crystal  space group  case  functional  result  experiment
PtHg4  Im-3m, no. 229  (110) surface  r²SCAN  E_vac − E_F 3.99 eV  -
KCo2As2  I4/mmm, no. 139  -  r²SCAN  average volume per atom 19.1 Å^3/atom  -
bcc Tc  -  NM calculation  r2SCAN+rVV10  average volume per atom 14.3 Å^3/atom  Tc (P63/mmc): volume = 14.30 Å³/atom (diffraction)
MgHgSi2P4  I-4, no. 82  carriers: both  PBEsol, with the gap widened to HSE06's  electronic part of the relative permittivity after widening the bandgap to that of HSE06 9.6; static relative permittivity ε_r with the bandgap opened to match HSE06 12.5  -